Computed values

DFT-PBE predicts that wurtzite ZnS (space group P63mc) (started as wurtzite) has a ρ of 4.016 g/cc, an average distance from each atom to its closest neighbor of 2.355 angstrom, a cell length a of 3.843 angstrom, a c of 6.302 angstrom and a shortest interatomic distance involving Zn of 2.355 angstrom. In experiments on ZnS (P63mc), the density is 4.09 g/cm³ (wurtzite 2H, X-ray density) and a = 3.82, c = 6.25 Å (wurtzite).

GFN1-xTB (tight binding) predicts that zinc-blende SnGe (under 4.5 GPa pressure) has a mean atomic volume of 26.6 Å^3/atom.

DFT (LDA) gives LaNbO₄ (space group P4̄m2) a mean atomic volume of 12.2 Å^3/atom. Measurements on LaNbO4 (C2/c) find a volume of 13.85 Å³/atom (diffraction).

rev-vdW-DF2 predicts that WMoS₂Se₂ (space group Pm) has a calculated E_g^dir of 1.119 eV. Experimentally, WMoS2Se2 (alloy, P63/mmc) has an optical gap of 1.74 eV (nanostructure, UV-Vis absorbance).

DFT-r2SCAN predicts that NaAgF2 (space group P3m1) has a calculated E_g^dir of 1.391 eV.

DFT-PBE gives Pt₃Fe (space group Cmmm) (biaxially strained by +4.5% in the (001) plane) a magnetization M of 1.02 Bohr magnetons per atom. Experimentally, unstrained Fe0.25Pt0.75 (alloy, Fm-3m) has a saturation moment per atom of 0.94 μB (4.2 K, magnetization).

DFT (LDA) predicts that Cd₂SeTe (space group P3m1) (under 4 GPa pressure) (remark: without LO-TO splitting) has an ω_max(Γ) of 205 cm-1.

DFT-PBEsol predicts that Na₂Au₂TeSe (space group P4mm) (under 1 GPa pressure) has a mean atomic volume of 22.2 Å^3/atom.

MACE-MPA-0 (machine-learned potential) gives WMo3N4 (space group P-6m2) (+1.5% biaxial strain in the (0001) plane) a mean atomic volume of 10.2 Å^3/atom.

DFT-r2SCAN gives Ni₆Ag₂BiSb (space group Pmm2) a ρ of 9.668 g/cc, an average distance from each atom to its closest neighbor of 2.465 angstrom, a cell length a of 4.165 angstrom, a b lattice parameter of 5.026 angstrom, a c of 7.374 angstrom and an average distance from the Ag site to its 8 nearest neighbors of 2.684 angstrom.

PBE+rVV10L gives cubic SrRuO₃ a magnetization M of 0.37 Bohr magnetons per atom. Experiment gives SrRuO3 (orthorhombic) a saturation moment per atom of 0.28 μB (low temperature).

GLLB-SC gives HfSiC₂ (space group Cm) (under +1.2% shear between [001] and [010]) (remark: doubtful) an electron effective mass m* of 0.87 m_0.

DFT-PBEsol gives anatase TiO2 (space group I41/amd) (+1% biaxial strain in the (110) plane, other dimensions held) (remark: doubtful) a hole effective mass m_h* harmonically averaged over directions of 1.421 m_0. In experiments on unstrained TiO2 (anatase, I41/amd), the hole mass is 0.8 m_e (298 K).

SevenNet-0 (machine-learned potential) gives Pd₅AuSn₂ (space group Amm2) (under 12 GPa pressure) a mean atomic volume of 15.8 Å^3/atom.

DFT-PBE gives alpha-MnTe (space group P6₃/mmc) (biaxially strained by +1.6% in the (0001) plane) a mean atomic volume of 23.9 Å^3/atom. Experiment gives unstrained MnTe (P63/mmc) a volume of 25.20 Å³/atom (diffraction).

r²SCAN+rVV10 gives ZrPCl (space group P3m1) (biaxially strained by -2.4% in the (0001) plane) a mean atomic volume of 23.0 Å^3/atom.

PET-OMat-S (machine-learned potential) predicts that MoFeB₈ (space group C2/m) has an enthalpy of formation of -0.11 eV per atom.

DFT-PBE predicts that NbCrAlC (space group P6₃mc) (remark: doubtful: it includes the strain energy of another functional's geometry) has an enthalpy of formation of -0.34 eV per atom.

PET-OMat-S (machine-learned potential) predicts that V₂ZrTi₂N₅ (space group Cm) has an enthalpy of formation of -1.44 eV per atom.

DFT-r2SCAN predicts that TiWO₅ (space group Pmn2₁) has a mean atomic volume of 13.2 Å^3/atom.

DFT-PBE gives Mn₅Ge₃ (space group P6₃/mcm) (lattice parameters set to Mn₅Si₃ values) a magnetization M of 1.46 Bohr magnetons per atom. Experiment gives unstrained Mn5Ge3 (D8_8, P63/mcm) a saturation moment per atom of 1.56 μB (0 K).

LAK gives LaScAl₂O₆ (space group R32) an enthalpy of formation of -3.52 eV per atom.

PET-OMat-S (machine-learned potential) gives ZrTi₃Si₄ (space group Pm) a Voigt–Reuss–Hill shear modulus of 89.23 GPa and an isotropic Young's modulus in the Voigt–Reuss–Hill (VRH) scheme of 221.4 GPa.

DFT-PBE predicts that MgZnF4 (space group I41/amd) (at 2.5 GPa) has a relative change in volume ΔV/V_0 of -2.088 %.